Computed values

With r²SCAN, we obtain for Y6NbO12 [R-3, No. 148] a density ρ of 5.29 g/cm3, a formation energy with respect to competing phases of 30 meV atom⁻¹, a cohesive energy (E_coh) of 7.05 eV/atom and a total density of states (TDOS) at EF of 0.45 per eV per atom.
Calculations on ZrAsTe [Immm] with r²SCAN yield a density ρ of 6.74 g/cm3, a formation energy with respect to competing phases of -6 meV atom⁻¹, a cohesive energy (E_coh) of 4.62 eV/atom and a total density of states (TDOS) at EF of 0.12 per eV per atom.
Calculations on Ca3IrO6 [R-3, No. 148] with r²SCAN yield a calculated minimum direct energy gap of 1.05 eV.
Calculations on lead incorporated on the zinc sublattice in monoclinic ZnMoO4 with the study of a defect in HSE06 (with r²SCAN's lattice and size correction) yield a depth of the defect donor level from the conduction band edge (HSE06 hybrid functional) of 1.57 eV and a deepest defect level from the nearest band edge (HSE06) of 1.57 eV.
With DD-r²SCANH with spin-orbit coupling, we obtain for CuBC4N4 [P-43m, No. 215] a calculated VBM–CBM gap of 6.3 eV.
Calculations on Mn2GeC [P63/mmc, No. 194] with r²SCAN+rVV10 yield a volume of 11 Å³/atom.
With r²SCAN, we obtain for RuBe8Ge3Si4P16 [I-4] a volume of 17 Å³/atom.
Calculations on the (0001) surface of GaGe6Te8 [R-3] with r²SCAN+rVV10 yield a workfunction of 5.1 eV.
Calculations on ThNi2 [P6/mmm] with PBEsol yield a magnetic moment per atom of 0.0 μB per atom.
Calculations on CdIn2SiAs4 [I-42m, No. 121] with r²SCAN+rVV10 yield a density ρ of 5.38 g/cm3, a formation energy with respect to competing phases of 4 meV atom⁻¹ and a cohesive energy (E_coh) of 3.23 eV/atom.
With r²SCAN, we obtain for Mg7CrO2(O2)7 [P1] a shear modulus G of 91 GPa and an elastic modulus of 226 GPa.
Calculations on MnNb3Se8 [P63/mmc, No. 194] with r²SCAN+rVV10 yield a magnetic moment per atom of 0.0 μB per atom.
Calculations on the (120) surface of Zr3Si [P42/n] with r²SCAN yield a workfunction of 3.6 eV.
With r²SCAN, we obtain for magnesium in an interstitial position in Nb3Si [I-4, No. 82] a binding energy of a single interstitial Mg atom of -4.11 eV, an insertion voltage for a single Mg atom of -2.06 V, a relaxation volume of one Mg interstitial of 18.1 Å³ and a Mg-induced change in net cell magnetic moment (one atom added) of 0.00 Bohr magnetons.
With PBEsol ΔSCF, scaled to measurement, we obtain for CaSc2O4 [Pnma, No. 62] an estimated energy of the first Ce³⁺ 4f–5d absorption band of 2.53 eV.
With the study of doping limits (r²SCAN, against HSE06's band edges), we obtain for MgZn3Se4 [P-43m] an E_pin(p-type) − E_VBM of -0.14 eV and an n-type pinning energy below the CBM of -0.17 eV.